We ran TPSS on ordered Si₀.₅Sn₀.₅ (P6₃mc) and found that its calculated smallest valence-to-conduction band gap at the same k-point is 0.196 eV.
We ran HSE06@PBE on ordered CdTe₀.₅Se₀.₅ (P4̄m2) (-1.2% equibiaxial strain in (110)) and found that its calculated smallest valence-to-conduction band gap at the same k-point is 1.132 eV.
We ran GW (G0W0@PBE) on ordered Mo₀.₅W₀.₅O₃ (P4mm) ([110] axis strained uniaxially by -3.6%) (remark: doubtful: the cells may differ in a second way, such as a distortion that only some of them made, so their differences needn't come from the stated change) and found that its calculated smallest valence-to-conduction band gap at the same k-point is 1.169 eV.
We ran DFT-PBE on ordered Hf₀.₂₅Ti₀.₇₅O₂ (C222) (uniaxial [010] strain of +2.4%, laterally clamped) and found that its calculated smallest valence-to-conduction band gap at the same k-point is 2.381 eV.
When beta-gallium selenide (P6₃/mmc) is calculated with r2SCAN+D3(BJ), the calculated smallest valence-to-conduction band gap at the same k-point is 1.329 eV. In the lab, it shows a smallest direct gap of 1.97 eV (powder, diffuse reflectance).
When lead metastannate (Amm2) ([001] axis strained uniaxially by -3%) is calculated with HSE03, the calculated smallest valence-to-conduction band gap at the same k-point is 3.334 eV. Experiment gives unstrained PbSnO3 (Fd-3m) a band gap of 2.8 eV (powder, UV-vis diffuse reflectance).
We ran DFT-HSE06 on ordered InTe₀.₅Se₀.₅ (P6̄m2) and found that its calculated smallest valence-to-conduction band gap at the same k-point is 0.696 eV.
We ran rev-vdW-DF2 on Bi4 Ge1 Te7 (P3̄m1) (+2.25% shear deformation between [112̄0] and [11̄00]) and found that its calculated smallest valence-to-conduction band gap at the same k-point is 0.351 eV. In the lab, unstrained Bi4 Ge1 Te7 (P-3m1) shows a band gap of 0.21 eV (powder, temperature dependence of resistivity in the intrinsic region).
When magnesium sulfide (P6₃mc) (P63mc before relaxation) is calculated with DFT-HSE06, the calculated smallest valence-to-conduction band gap at the same k-point is 4.556 eV.
We ran LAK on a sheet of HfS2 and found that its calculated smallest valence-to-conduction band gap at the same k-point is 2.714 eV.
When beryllium carbide (Fm3̄m) ([110] axis strained uniaxially by +3%) is calculated with GW (G0W0@PBE), the calculated smallest valence-to-conduction band gap at the same k-point is 4.873 eV.
When ordered Hg₀.₅Zn₀.₅S (P3m1) (+3% equibiaxial strain in (112̄0)) is calculated with DFT-r2SCAN (remark: doubtful: the gap is so narrow that the bands may be crossed or inverted), the calculated smallest valence-to-conduction band gap at the same k-point is 0.034 eV.
When a sheet of Zr3Cl4F2 (-0.75% uniaxial strain in its plane, at right angles to a shortest lattice vector) is calculated with DFT-PBEsol, the calculated smallest valence-to-conduction band gap at the same k-point is 1.225 eV.
We ran HSE06@PBE on ordered In₀.₂₅Ga₀.₇₅P (Cm) (+3.6% equibiaxial strain in (100)) and found that its calculated smallest valence-to-conduction band gap at the same k-point is 1.312 eV.
We ran HSE06@PBE on thortveitite-type yttrium disilicate and found that its calculated smallest valence-to-conduction band gap at the same k-point is 6.691 eV.
We ran DFT-PBE on Ga2 In1 P3 (I4̄m2) (+6.75% shear deformation between [100] and [001]) and found that its calculated smallest valence-to-conduction band gap at the same k-point is 1.014 eV.
We ran DFT (LDA) on BiSbS3 (R3m) and found that its calculated smallest valence-to-conduction band gap at the same k-point is 0.312 eV.
When YSc5N6 (P2/m) is calculated with DFT-HSE06, the calculated smallest valence-to-conduction band gap at the same k-point is 0.888 eV.
We ran DFT-r2SCAN on TiO2 (P6422) and found that its calculated smallest valence-to-conduction band gap at the same k-point is 3.988 eV. In the lab, TiO2 (anatase, I41/amd) shows a smallest direct gap of 3.5 eV.
When As2 Ge2 Te5 (P3̄m1) (+4.5% equibiaxial strain in (0001)) is calculated with rev-vdW-DF2 (remark: doubtful: the gap is so narrow that the bands may be crossed or inverted), the calculated smallest valence-to-conduction band gap at the same k-point is 0.260 eV.
We ran DFT-r2SCAN on Al1 Ga1 In1 N3 (P3m1) and found that its calculated smallest valence-to-conduction band gap at the same k-point is 1.226 eV.
We ran rVV10 on Al1 B3 N4 (Amm2) (at 1.5 gigapascals) and found that its calculated smallest valence-to-conduction band gap at the same k-point is 2.626 eV.
We ran GW (G0W0@PBE) on Janus SnSSe (P3m1) and found that its calculated smallest valence-to-conduction band gap at the same k-point is 1.937 eV.
We ran PBE+U on O8 Si1 Sn2 Ti1 (P3m1) (at 3 gigapascals) and found that its calculated smallest valence-to-conduction band gap at the same k-point is 3.307 eV.
We ran HSE03 on Pb2ZrHfO6 (Amm2) and found that its calculated smallest valence-to-conduction band gap at the same k-point is 3.745 eV.
When Al1 La2 O6 Sc1 (P4/mmm) (at 10 gigapascals) is calculated with WC, the calculated smallest valence-to-conduction band gap at the same k-point is 2.886 eV.
We ran DFT-PBE on Ca2ZrTiO6 (P4/mmm) and found that its calculated smallest valence-to-conduction band gap at the same k-point is 2.557 eV.
When Mg2SnSiN4 (I-4) (-3% biaxial strain in the (100) plane) is calculated with DFT-PBEsol, the calculated smallest valence-to-conduction band gap at the same k-point is 2.455 eV.
When O6 Pb1 Sr1 Zr2 (Pmm2) (+1.6% equibiaxial strain in (010)) is calculated with GW (G0W0@PBEsol), the calculated smallest valence-to-conduction band gap at the same k-point is 4.530 eV.
When K1 La1 O6 Zr2 (Fm3̄m) is calculated with HSE06@PBE, the calculated smallest valence-to-conduction band gap at the same k-point is 4.672 eV.
We ran DFT-PBEsol on Al2 Ga3 In1 P6 (R3) (uniaxial [11̄00] strain of +1%, laterally clamped) and found that its calculated smallest valence-to-conduction band gap at the same k-point is 1.194 eV.
We ran GW (G0W0@PBE) on Al3 As2 Ga1 P2 (Pm) ([001] axis strained uniaxially by +0.8%) and found that its calculated smallest valence-to-conduction band gap at the same k-point is 2.064 eV.